With DFT-PBEsol, we obtain for Ba8P4OH2 (space group I4/mmm) (remark: doubtful) an atomic volume of 28.5 Å³ per atom.
When InFeO3 (P63/mmc) is measured, the volume is 11.67 Å³/atom (296 K, diffraction). With DFT-PBEsol, we obtain for hexagonal InFeO₃ (space group P6₃/mmc) an atomic volume of 11.2 Å³ per atom.
Experimentally, GaP (F-43m) has a volume of 20.24 Å³/atom (diffraction). With MS2, we obtain for wurtzite gallium(III) phosphide an atomic volume of 20.7 Å³ per atom.
With DFT-PBEsol, we obtain for orthorhombic molybdenum tetraboride (MoB₄) (space group Immm) an atomic volume of 8.4 Å³ per atom.
Experiment gives SbK3 (Fm-3m) a volume of 38.29 Å³/atom (diffraction). With DFT-r2SCAN, we obtain for cubic SbK₃ an atomic volume of 37.8 Å³ per atom.
With MACE-MPA-0 (machine-learned potential), we obtain for TiSnSi2O8 (space group P3) (P3 order with 100% unlike pairs) an atomic volume of 19.8 Å³ per atom.
When RuHf (Pm-3m) is measured, the volume is 16.90 Å³/atom (diffraction). With DFT-PBEsol, we obtain for CsCl-type RuHf an atomic volume of 16.5 Å³ per atom.
Calculations on In2PN (space group P-4m2) with DFT-r2SCAN yield an atomic volume of 20.2 Å³ per atom.
As measured, TiCu (P4/mmm) has a volume of 14.08 Å³/atom (diffraction). With DFT-PBEsol, we obtain for TiCu (space group R-3m) an atomic volume of 13.8 Å³ per atom.
With MACE-MPA-0 (machine-learned potential), we obtain for monoclinic Ru₂PtNi (space group C2/m) an atomic volume of 13.7 Å³ per atom.
With DFT-PBE, we obtain for hexagonal PbCdSSe (space group P6₃mc) (-2.25% uniaxial strain along [0001]) an atomic volume of 29.3 Å³ per atom.
Calculations on monoclinic PdNi₃Si₄ (space group Pm) (-0.75% biaxial strain in the (001) plane) with DFT-PBEsol yield an atomic volume of 12.4 Å³ per atom.
With PET-OMat-S (machine-learned potential), we obtain for trigonal TiWN₂ (space group P3m1) an atomic volume of 12.1 Å³ per atom.
In the lab, InGaO3 (P63/mmc) shows a volume of 11.42 Å³/atom (diffraction). Calculations on rhombohedral InGaO₃ (space group R32) with DFT-r2SCAN yield an atomic volume of 11.1 Å³ per atom.
Calculations on Zr2GeSiS2 (space group P-4m2) (+1.6% biaxial strain in the (001) plane) with BLYP yield an atomic volume of 19.0 Å³ per atom.
With revPBE, we obtain for orthorhombic ordered Hf₀.₅Zr₀.₅As₂ (space group Pmn2₁) (+3% biaxial strain in the (100) plane) an atomic volume of 20.6 Å³ per atom.